{"compound": "Ga2Al2P3As", "space_group": "Pm", "system": "+2.4% biaxial strain in the (100) plane", "method": "DFT-PBEsol", "reciprocal of the direction-averaged inverse hole effective mass [m₀]": 0.236, "energy relative to the unstrained structure [meV/atom]": 12.98, "average in-plane normal stress (+ tensile, − compressive) [GPa]": 4.073}
{"compound": "monoclinic LuGa2AlO6", "space_group": "Cm", "system": "+1.5% biaxial strain in the (001) plane", "method": "HSE06@PBE", "calculated minimum direct energy gap [eV]": 4.440}
{"compound": "NaMnF4", "space_group": "P21/c", "system": "+2% biaxial strain in the (001) plane", "method": "DFT-PBE", "maximum spin magnetic moment on a single atom [Bohr magnetons]": 3.686, "energy relative to the unstrained structure [meV/atom]": 1.678, "average in-plane normal stress (+ tensile, − compressive) [GPa]": 1.370, "measured": "unstrained NaMnF4 (P21/c): ordered moment 3.5 μB (for Mn, 4 K, neutron powder diffraction)"}
{"compound": "monoclinic TaTi3Si3Ge", "space_group": "Pm", "method": "DFT-PBEsol", "V/N [A^3/atom]": 14.8}
{"compound": "SnGe", "space_group": "I-4m2", "method": "GFN1-xTB (tight binding)", "V/N [A^3/atom]": 20.0}
{"compound": "rhombohedral Mg3Zn2O5", "space_group": "R-3m", "method": "B3LYP+D3(BJ)-ATM", "calculated bandgap energy [eV]": 4.39}
{"compound": "orthorhombic Hf2ZrTiO8", "space_group": "Pmm2", "system": "at 1.5 GPa", "method": "DFT (LDA)", "V/N [A^3/atom]": 10.3}
{"compound": "cubic Nb6BiSb", "space_group": "Pm-3", "system": "+3% shear strain between [001] and [110]", "method": "DFT-r2SCAN", "mean nearest-neighbour distance [Å]": 2.707, "shortest bond length from Nb to its first coordination sphere [Å]": 2.623, "longest Nb–X distance (X = first-shell neighbor) [Å]": 3.321}